Simulation summary

Calculations on Zr$_2$ReIn (001) (P4/mmm) with GGA-PBEsol yield a surface energy σ of 1.4 J m-2.

Calculations on Cu$_2$ZnSiSe$_2$S$_2$ (C2) with r²SCAN yield a bulk modulus B of 80 GPa.

With r2SCAN+U+rVV10, we obtain for NaCuNi$_2$F$_7$ (C2/c) (remark: the magnetic order is undecided) a maximum local magnetic moment of 1.72 μ_B, a volume magnetization μ$_{0M}$ of 0.09 T and a FM stabilisation energy against the most favourable competing order of -12.3 meV per magnetic atom.

With r2SCAN+rVV10, we obtain for Na$_2$Sn$_2$S$_3$ (001) (C2/m) a valence band maximum below the vacuum level of 5.1 eV.

Calculations on Hf3MnFe8 (R3m) with r²SCAN yield a V/N of 14 Å³ per atom.

Calculations on Rh$_2$InSi (011) (Pnma) with r²SCAN yield a work function Φ of 4.6 eV.

With r²SCAN, we obtain for Cr$_2$Rh$_3$ (I4/mmm) a bulk modulus B of 201 GPa.

With r²SCAN, we obtain for Sc$_4$Rh$_7$Ge$_6$ (211) (Im$\bar{3}$m) a work function Φ of 4.2 eV.

Calculations on rhombohedral Ag3 K2 P2 Rb1 (R-3m, rhombohedral) with r2SCAN+rVV10 yield a ρ of 4.35 g cm⁻³, an energy relative to competing phases of -15 meV per atom and an E$_{coh}$ per atom of 2.81 eV/atom.

With r2SCAN+rVV10, we obtain for Pb$_5$Bi$_2$S$_8$ (Cmcm) a formation energy per atom of -0.6 eV/atom.

Calculations on Ti$_2$Co (Fd$\bar{3}$m) with r²SCAN yield a net magnetization of 0.0 μB per atom.

Calculations on cubic antiperovskite Mg$_3$SbN (210) with r²SCAN yield a surface energy σ of 1.1 J m-2.

Calculations on half-Heusler LiZnP with HSE yield a theoretical E$_{gap}$ of 1.9 eV. Measurements on it find a band gap of 2.04 eV (optical measurement at room temperature).

Calculations on ThFe$_4$B (P6/mmm) with r²SCAN yield a r²SCAN-calculated μ_0M_s of 0.00 T.

Calculations on Ba$_3$Fe$_2$O$_6$ (Cmce) with r2SCAN+U yield a formation energy per atom of -2.4 eV/atom.

Calculations on OsSn (100) (P2$_1$3) with r²SCAN yield a surface energy σ of 1.0 J m-2.